Within rigid-ion Morse (force field), Ba3SnTi2O9 (space group P4/mmm) is found to have a cell volume per atom of 13.2 Å³/atom.
Within PBE, Cd2SnMgO4 (space group #25) is found to have a cell volume per atom of 16.5 Å³/atom.
Li7Mg (space group #187) was studied in MACE-MPA-0 (machine-learned potential), where its cell volume per atom equals 20.1 Å³/atom.
Within GFN1-xTB (tight binding), NbMoS4 (space group #8) (remark: doubtful: it relaxed to a cell whose proportions differ from the given one's by over 8%) is found to have a cell volume per atom of 16.5 Å³/atom.
Within CHGNet 0.3.0 (machine-learned potential), TiTaO4 (space group #115) (pressurized to 4.5 GPa) is found to have a cell volume per atom of 10.4 Å³/atom.
InLiO (space group #12) was studied in PBE, where its cell volume per atom equals 16.9 Å³/atom.
Within LDA, LuAP (LuAlO3) (space group #161) (biaxially strained by +1.6% in the (0001) plane) is found to have a cell volume per atom of 9.9 Å³/atom.
Mn2NiO3 (space group P-3m1) (-0.8% uniaxial strain along [0001]) was studied in rigid-ion Morse (force field), where its cell volume per atom equals 10.3 Å³/atom.
Within PBE, HfTaMoC3 (space group #15) (+1% [010] uniaxial strain) is found to have a cell volume per atom of 11.4 Å³/atom.
TiSn2S2Se4 (space group #156) (-1% [11-20] uniaxial strain) was studied in LDA, where its cell volume per atom equals 22.1 Å³/atom.
Hf3CN2 (space group #12) (C2/m atomic arrangement with 50% mixed pairs) was studied in LDA, where its cell volume per atom equals 11.5 Å³/atom.
Within PBE, ordered Hf0.5Zr0.5Ge (space group #59) is found to have a cell volume per atom of 19.2 Å³/atom.
Within AM05, In2Te3 (space group Cc) is found to have a cell volume per atom of 36.6 Å³/atom. As measured, In2Te3 (F-43m) has a volume of 35.18 Å³/atom (diffraction).
NaMgAs (space group P4/nmm) was studied in PBE+D3(BJ), where its cell volume per atom equals 22.4 Å³/atom. As measured, it has a volume of 23.26 Å³/atom (diffraction).
Within r2SCAN, t-zirconia is found to have a cell volume per atom of 11.3 Å³/atom. When ZrO2 (P42/nmc) is measured, the volume is 11.13 Å³/atom (diffraction).
Within PBE, AgAl7 (space group #187) is found to have a cell volume per atom of 16.7 Å³/atom.
Zr2CN (space group #123) was studied in PBEsol, where its cell volume per atom equals 12.2 Å³/atom.
Within PBE+D3(BJ), HfNbSn2S8 (space group #8) (biaxially strained by -0.5% in the (100) plane) is found to have a cell volume per atom of 21.6 Å³/atom.
Within SevenNet-l3i5 (machine-learned potential), SiCO4 (space group #9) is found to have a cell volume per atom of 11.0 Å³/atom.
Within GFN1-xTB (tight binding), ordered W0.5Mo0.5S0.25Se1.75 (space group #156) is found to have a cell volume per atom of 19.0 Å³/atom.
Within CHGNet 0.3.0 (machine-learned potential), ScInAl2As4 (space group #123) is found to have a cell volume per atom of 21.2 Å³/atom.
CaCeCuO4 (space group #39) was studied in LDA, where its cell volume per atom equals 11.9 Å³/atom.
Within SCAN, In3BN4 (space group #156) is found to have a cell volume per atom of 13.2 Å³/atom.
Within rigid-ion Morse (force field), ordered Sn0.5Si0.5O2 (space group #65) (+1% [100] uniaxial strain) is found to have a cell volume per atom of 10.1 Å³/atom.
Within r2SCAN, ordered Hf0.25Zr0.75N (space group #221) is found to have a cell volume per atom of 11.9 Å³/atom.
Within PBE+D3(BJ), AlBNP (space group #187) is found to have a cell volume per atom of 14.0 Å³/atom.
Zr2N2O (space group #9) was studied in MACE-MPA-0 (machine-learned potential), where its cell volume per atom equals 13.3 Å³/atom.
Within LDA, wurtzite cadmium sulfide (biaxially strained by -2.4% in the (0001) plane) is found to have a cell volume per atom of 23.8 Å³/atom. Measurements on unstrained CdS (P63mc) find a volume of 25.12 Å³/atom (diffraction).
Zr2TiPdSi4 (space group #6) (biaxially strained by -1.2% in the (001) plane) was studied in PBE, where its cell volume per atom equals 16.6 Å³/atom.
Within PET-OMat-S (machine-learned potential), monoclinic HfO2 (space group P21/c) (-2% biaxial strain in the (001) plane) is found to have a cell volume per atom of 11.4 Å³/atom. In the lab, unstrained HfO2 (P21/c) shows a volume of 11.53 Å³/atom (diffraction).
Eu2Sc2Pt7Si2 (space group #55) was studied in PBE+U, where its cell volume per atom equals 18.2 Å³/atom.
Within PBE, Lu2Zr3Al3 (space group #38) is found to have a cell volume per atom of 21.9 Å³/atom.